DFT results

lithium calcium aluminium fluoride (LiCAF)
functional: DFT-r2SCAN
rms thermal displacement of F atoms parallel to c at 298 K: 0.111 Å
rms displacement of F perpendicular to c at 298 K: 0.105 Å

LiGdCl4 (space group I41/a)
functional: DFT-r2SCAN
V/N: 23 Å3/atom
experiment: volume 22.91 Å³/atom (diffraction)

TaMo2O8 (space group Cm)
functional: r2SCAN+U and HSE06
remark: signs depend on the cell's orientation
piezoelectric coefficient d11: -3.7 pC/N
piezoelectric coefficient d12: 6.3 pC/N
piezoelectric coefficient d13: -0.2 pC/N
piezoelectric coefficient d15: -6.1 pC/N
piezoelectric coefficient d24: -14.9 pC/N
piezoelectric coefficient d26: 2.8 pC/N

Na2CdSnS4 (space group I-4), holes
functional: r2SCAN with spin–orbit coupling
Seebeck coefficient (1e+18 cm⁻³ doping, 300 K): 491 μV/K
Seebeck coefficient (1e+19 cm⁻³ doping, 300 K): 298 μV/K
Seebeck coefficient (1e+20 cm⁻³ doping, 300 K): 138 μV/K
Seebeck coefficient (1e+21 cm⁻³ doping, 300 K): 78 μV/K